Computed values

When L12 TaRh3 (Pm-3m) (+2.25% [110]/[001] shear strain) is calculated with WC, the electronic DOS in a window of about ±0.2 eV centered on the Fermi energy is 0.530 states/eV per atom and the average Fermi velocity is 5.290 10⁵ m/s. We ran PBEsol on NbTaWMo (Pmmm) and found that its electronic DOS in a window of about ±0.2 eV centered on the Fermi energy is 0.618 states/eV per atom, its average Fermi velocity is 7.479 10⁵ m/s, its G_Hill is 85.04 GPa, its Hill-averaged Young's modulus is 229.0 GPa, its polarization-averaged intraband plasma energy is 8.107 eV and its orientationally averaged ρλ figure of merit is 6.781 10⁻¹⁶ Ω m². Experiment gives NbTaWMo (alloy, Im-3m) a Young's modulus of 220 GPa (296 K, static compression test). We ran LDA on Cu2CdSnSeTe3 (Cm) (-1.5% uniaxial deformation along [010]) and found that its electronic DOS in a window of about ±0.2 eV centered on the Fermi energy is 0.061 states/eV per atom, its strain energy is 1.276 meV/atom and its σ (uniaxial, tension positive) is -0.967 GPa. When MgTiPd2 (Fm-3m) is calculated with BEEF-vdW, the electronic DOS in a window of about ±0.2 eV centered on the Fermi energy is 0.927 states/eV per atom, the average Fermi velocity is 3.532 10⁵ m/s, the G_Hill is 37.45 GPa, the Hill-averaged Young's modulus is 101.5 GPa, the C11 is 145.3 GPa and the C12 is 103.3 GPa. We ran r2SCAN on Sr2ScWS3O3 (Cm) (remark: doubtful: a missing or small moment may come from starting with too little spin, or none) and found that its electronic DOS in a window of about ±0.2 eV centered on the Fermi energy is 0.256 states/eV per atom. When BaAgN2 (P4/mmm) is calculated with PBEsol, the electronic DOS in a window of about ±0.2 eV centered on the Fermi energy is 1.047 states/eV per atom, the average Fermi velocity is 3.073 10⁵ m/s, the G_Hill is 28.73 GPa, the Hill-averaged Young's modulus is 77.39 GPa, the C11 is 181.9 GPa and the C12 is 98.36 GPa. When La2Ge2Se (R-3m) (under 2 GPa) is calculated with r²SCAN+SOC, the electronic DOS in a window of about ±0.2 eV centered on the Fermi energy is 0.339 states/eV per atom. When Ir2Cu2Pt (C2/m) is calculated with HSE06, the electronic DOS in a window of about ±0.2 eV centered on the Fermi energy is 0.518 states/eV per atom. We ran HSE06 on ZrSnSe3Te (P3m1) (at the lattice parameters of ZrPtSe3Te) and found that its electronic DOS in a window of about ±0.2 eV centered on the Fermi energy is 0.135 states/eV per atom. When MgLaGe2 (P4/mmm) (at the lattice parameters of MgLaSn2) is calculated with optB88-vdW, the electronic DOS in a window of about ±0.2 eV centered on the Fermi energy is 0.584 states/eV per atom and the average Fermi velocity is 6.546 10⁵ m/s. When LuIr (P6_3/mmc) (+1.2% uniaxial deformation along [0001]) is calculated with AM05, the electronic DOS in a window of about ±0.2 eV centered on the Fermi energy is 0.950 states/eV per atom, the average Fermi velocity is 3.602 10⁵ m/s, the strain energy is 1.195 meV/atom and the σ (uniaxial, tension positive) is 1.215 GPa. We ran r2SCAN on LaCoNiP2 (I-4m2) (+2% biaxial strain in the (001) plane) and found that its electronic DOS in a window of about ±0.2 eV centered on the Fermi energy is 0.421 states/eV per atom, its spin polarisation of the electronic states near the Fermi level is 4.74 %, its largest on-site spin moment is 1.313 μB, its strain energy is 6.353 meV/atom and its mean in-plane normal stress in the tension-positive convention is 3.217 GPa.